Calculations on RhCo (P3m1) with DFT-r2SCAN yield a unit-cell parameter a of 2.631 Å and a lattice parameter c of 29.17 Å.
With DFT-r2SCAN, we obtain for MnCu2GeS4 (I-42m, no. 121) a highest spin moment of any atom of 4.315 Bohr magnetons. As measured, MnCu2GeS4 (Pmn21) has an ordered moment of 4.3 μB (for Mn, neutron diffraction).
With DFT-r2SCAN, we obtain for AuNiPd2 (R-3m, no. 166) a net magnetic moment μ of 0.4 μB per atom.
With HISS, we obtain for AgZn2GaS4 (I-42m) a computed E_gap of 3.2 eV.